We ran r2SCAN meta-GGA on Na$_{3}$V(SO$_{4}$)$_{3}$ in R-3 (remark: the magnetic order is undecided) and found that its net magnetization is 0.11 μB per atom.

When Ti$_{13}$Ta$_{3}$N$_{16}$ in Pm-3m is calculated with r2SCAN meta-GGA, the mass density is 7.41 g/cc, the energy relative to competing phases is 55 meV per atom, the crystal binding energy relative to isolated atoms is 6.82 eV per atom and the density of states at the Fermi level is 0.42 per eV per atom.

We ran DFT (PBEsol) on KGe$_{2}$(AsO$_{4}$)$_{3}$ in R-3 and found that its cell volume per atom is 12.8 Å^3/atom.

When a (10-14)-oriented Mg$_{13}$Zn$_{13}$In$_{2}$Te$_{14}$Se$_{14}$ surface in R3 is calculated with r2SCAN meta-GGA (remark: may be polar), the E$_{surf}$ is 0.52 J/m2.

We ran HSE06 hybrid DFT on SrMg2N2 in P-3m1 and found that its calculated minimum direct band gap is 2.97 eV.

When WS2 (P63/mmc) is measured, the highest zone-centre phonon is 438 cm⁻¹ (at 300 K, by infrared reflectance, on a pressed pellet). When tungsten disulphide (WS$_{2}$) in P-62c is calculated with HSE06+D3, the HSE06-calculated scattering efficiency S of the strongest Raman band above 50 cm⁻¹ is 1358.9 10⁻⁹ per cm and steradian, the HSE06-calculated total Raman efficiency S$_{tot}$ for shifts above 50 cm⁻¹ without LO lines is 3302.5 10⁻⁹ per cm and steradian, the area of the dominant Raman line normalised to that of the whole spectrum, from the HSE06 hybrid functional is 41 % and the frequency of the highest optical mode at Γ calculated with the HSE06 hybrid functional, neglecting LO–TO splitting is 472 cm-1.

When Ta7V7MoPoO40 in Cm is calculated with r²SCANh, the heat of formation is -2.66 eV per atom.

We ran r2SCAN meta-GGA on Pd$_{4}$AgHg$_{3}$ in Cmmm and found that its mass density is 13.78 g/cc, its energy relative to competing phases is -6 meV per atom, its crystal binding energy relative to isolated atoms is 2.80 eV per atom and its density of states at the Fermi level is 0.23 per eV per atom.

When CaNi$_{4}$Ga$_{6}$ in P-6m2 is calculated with r2SCAN meta-GGA, the heat of formation is -0.40 eV per atom.

When Fe$_{2}$CoPd$_{2}$ in I4/mmm is calculated with r2SCAN meta-GGA, the heat of formation is -0.15 eV per atom.

We ran r2SCAN meta-GGA on Ti$_{2}$Sn$_{2}$Nb$_{2}$N$_{3}$ in P-3m1 and found that its net magnetization is 0.00 μB per atom.

We ran r2SCAN meta-GGA on TiVMoN$_{3}$ in P2$_{1}$/m and found that its shear modulus μ is 215 GPa and its E is 532 GPa.

When LaY$_{3}$Hf$_{2}$Ta$_{2}$N$_{10}$ in Amm2 is calculated with a learned potential, on a structure that the potential relaxed and DFT didn't, the volume after relaxation with a machine-learning interatomic potential instead of DFT is 13.02 Å^3/atom, the MLFF formation energy E$_{form}$ of the MLFF-optimised structure without DFT re-optimisation is -1.620 eV per atom and the ΔE$_{MLIP}$ vs. competing phases (MLIP-relaxed, not DFT-relaxed) is 47 meV per atom.

We ran r2SCAN meta-GGA on tricopper antimonide (Cu$_{3}$Sb) in Cmcm and found that its mass density is 8.70 g/cc, its energy relative to competing phases is 39 meV per atom, its crystal binding energy relative to isolated atoms is 3.52 eV per atom and its density of states at the Fermi level is 0.34 per eV per atom.

When a (011)-oriented alpha-strontium aluminate surface is calculated with r²SCAN+rVV10, the E$_{surf}$ is 1.59 J/m2.

When a (001)-oriented Y$_{4}$BiS$_{2}$ surface in Cmcm is calculated with r²SCAN+rVV10, the WF is 3.37 eV.